* Ga2Fe2S5 in #164: DFT-LDA (remark: not the ground state) total magnetic moment per atom 0.81 μ_B/atom
* Cr4PdGaS8 in F-43m: r2SCAN meta-GGA total magnetic moment per atom 0.79 μ_B/atom
* τ-MnAl in P4/mmm, +1% uniaxial strain along [100]: HISS total magnetic moment per atom 2.05 μ_B/atom
* CoAlRuCu in I4/mmm: optB86b-vdW total magnetic moment per atom 0.41 μ_B/atom
* FeRuBaSe6 in #149: DFT (PBEsol) total magnetic moment per atom 0.15 μ_B/atom
* HfTi2Cu3 in P-3m1, on the lattice of HfTi2Zn3: PBEsol+SOC total magnetic moment per atom 0.42 μ_B/atom
* CoVSi in #189: HLE17 total magnetic moment per atom 0.69 μ_B/atom
* NaTbO2 in I41/amd, +1% biaxial strain in the (001) plane, other dimensions held: PBEsol+SOC total magnetic moment per atom 1.48 μ_B/atom
* CrHf2N in #164: rMGGAC total magnetic moment per atom 0.00 μ_B/atom
* Ni2Nd2GeSi in #187: MGGAC total magnetic moment per atom 0.90 μ_B/atom
* Hf2VS3Se3 in #156: TASK total magnetic moment per atom 0.12 μ_B/atom
* GaMnO3 in #194: DFT-LDA total magnetic moment per atom 0.80 μ_B/atom
* CoFe2 in #227: optB86b-vdW total magnetic moment per atom 1.78 μ_B/atom
* VSSe in P3m1, on the lattice of HfSSe: AM05 total magnetic moment per atom 0.33 μ_B/atom
* MnPd2O6 in P-31m: r²SCAN+rVV10 total magnetic moment per atom 0.33 μ_B/atom
* GaMnGe in #129, -2.4% strain applied along the [100] axis: DFT (PBEsol) total magnetic moment per atom 0.57 μ_B/atom; vs measured: unstrained GaMnGe (P4/nmm): saturation moment per atom 0.5533 μB (4.2 K, saturation magnetization)
* PtMn2W in #123, +1.6% strain applied along the [110] axis: HSE06 hybrid DFT total magnetic moment per atom 1.17 μ_B/atom
* GaFe7 in #139, (110)-plane biaxial strain: +1.5%: DFT (PBEsol) total magnetic moment per atom 1.94 μ_B/atom
* Co3Mn in #166, fixed RuCo3 cell: HISS total magnetic moment per atom 2.50 μ_B/atom; vs measured: unstrained Co0.75Mn0.25 (alloy, Fm-3m): saturation moment per atom 0.5 μB (magnetisation)
* NbCo5 in Cmmm: SOGGA11 total magnetic moment per atom 0.77 μ_B/atom
* HgNi7 in #225: PBEsol+SOC total magnetic moment per atom 0.40 μ_B/atom
* GaRu2Mn in #166: vdW-DF2 total magnetic moment per atom 0.00 μ_B/atom
* V2Se3Te in P-6m2, on the lattice of Mo2Se3Te: DFT (PBEsol) total magnetic moment per atom 0.32 μ_B/atom
* ZnPd2Ni in #225, fixed NiAu2Zn cell: mBEEF total magnetic moment per atom 0.24 μ_B/atom